Computed values

Al2CuCo (Cmme, #67) by PET-OMat-S (machine-learned potential) → bulk modulus 143 GPa
Ni2MgP2 (I4/mmm, #139) by PET-OMat-S (machine-learned potential) → formation energy -0.55 eV/atom
ZrCaP2O8 (C2/m, #12), on the lattice of SrZrP2O8 by DFT-PBEsol → lowest optical phonon at the zone centre (negative if imaginary) 53.78 cm⁻¹, mean electronic relative permittivity 3.115, long-wavelength refractive index (mean over directions) 1.765
Cu2Ni (I4/mmm, #139), -2.4% uniaxial strain along [110] by AM05 → volume 10.9 Å³/atom
gallium orthotantalate (GaTaO4) (C2/m, #12), on the lattice of InTaO4 by DFT-HSE06 → calculated band gap 5.00 eV; vs measured: unstrained GaTaO4 (P2/c): band gap = 4.61 eV (powder, diffuse reflectance)
cubic cadmium(II) sulfide (F-43m, #216) by DFT-HSE06 → calculated band gap 2.13 eV; vs measured: band gap = 2.4 eV (zincblende, 300 K, direct)
ZnLiNaTe2 (P3m1, #156) by mBJ+SOC → calculated smallest direct gap 1.752 eV
ZnIr3 (Pmmm, #47) by SevenNet-0 (machine-learned potential) → bulk modulus 232 GPa
CoHf2N (Cmcm, #63), -2.4% uniaxial strain along [010] by DFT-PBEsol (remark: without LO-TO splitting) → highest zone-center phonon frequency 516 cm-1
Al3Ni4Hf (P4/mmm, #123) by DFT-r2SCAN → volume 12.9 Å³/atom
post-perovskite magnesium metasilicate by PET-MAD-S 1.6 (machine-learned potential) → mean lattice thermal conductivity at 300 K 17.30 W/(m K), mean lattice thermal conductivity at 300 K with a single isotope of each element 17.59 W/(m K); vs measured: MgSiO3 (enstatite, Pbca): thermal conductivity = 4.47 W/(m K) (293 K)
GaIn4AsSb4 (Imm2, #44), +1.2% biaxial strain in the (001) plane by DFT-r2SCAN → lowest optical phonon at the zone centre (negative if imaginary) 37.05 cm⁻¹